DFT results

* Mn2Fe7Si3 (P-1), (100) surface: r2SCAN work function 4.19 eV
* intermetallic WIr (P2/m), (0 0 1) surface plane: r2SCAN work function 4.61 eV
* intermetallic Rh<sub>4</sub>Pd<sub>2</sub>Pt (R-3m), (0001) surface plane: r2SCAN surface energy 1.43 J/m2
* NaTb<sub>2</sub>Mg<sub>2</sub>Nb<sub>3</sub>B<sub>12</sub> (P-6m2): r2SCAN+rVV10 energy of formation -0.62 eV/atom
* calcium ferrite-type MgAl<sub>2</sub>O<sub>4</sub>: HSEsol volume 8.4 Å³/atom; vs measured: MgAl2O4 (Fd-3m): volume = 9.42 Å³/atom (diffraction)
* SrO (strontium oxide) (P-3m1), (01-14) surface plane: r2SCAN adsorption energy of whole CH4 in r2SCAN -0.18 eV
* W<sub>35</sub>C<sub>37</sub> (tungsten carbide) (P-6m2), H<sub>i</sub> defect: r2SCAN binding energy of one added H atom -0.58 eV, volume that one added H atom takes up 2.0 Å³, change of the cell's net moment with one H atom added 0.00 μB
* InPS<sub>4</sub> (I-4): r2SCAN energy of formation -0.49 eV/atom
* Cu<sub>3</sub>SbTe<sub>4</sub> (Pmn2<sub>1</sub>), (0 1 0) surface plane, slab: large: the study of adsorption in BEEF-vdW (on RPBE's structures) spread of the adsorption energy of H over BEEF-vdW's ensemble 0.13 eV, spread of the adsorption energy of CO over BEEF-vdW's ensemble 0.13 eV, spread of the adsorption energy of H less that of CO over BEEF-vdW's ensemble 0.11 eV
* Ba<sub>2</sub>CdAs<sub>2</sub> (barium cadmium arsenide) (Pnma): r2SCAN electronic permittivity by r2SCAN 9.49
* Ba<sub>7</sub>Ta<sub>8</sub>O<sub>24</sub> (barium tantalum oxide) (I4/mmm), V<sub>O</sub><sup>0</sup> defect, in the oxygen-rich limit: r2SCAN defect formation energy 6.95 eV
* SrLaCuGaO<sub>5</sub> (Cm): r2SCAN density 5.99 g/cm³, energy above competing phases 10 meV/atom, cohesive energy 5.47 eV/atom
* TiTa<sub>2</sub>C<sub>3</sub> (titanium tantalum carbide) (P-3m1): r2SCAN shear modulus 225 GPa, Young's modulus 544 GPa
* inverse perovskite Ba<sub>3</sub>SiO, (0 1 0) surface plane: r2SCAN+rVV10 (remark: from the mean of two faces 0.4 eV apart) semilocal ionisation energy 2.05 eV, semilocal electron affinity 1.63 eV
* TiTa<sub>6</sub>V<sub>12</sub>WS<sub>38</sub> (P-3): r2SCAN net moment 0.31 μB/atom
* HfZr<sub>3</sub>O<sub>8</sub> (hafnium zirconium oxide) (P-1): G₀W₀@r2SCAN calculated band gap by G0W0 5.69 eV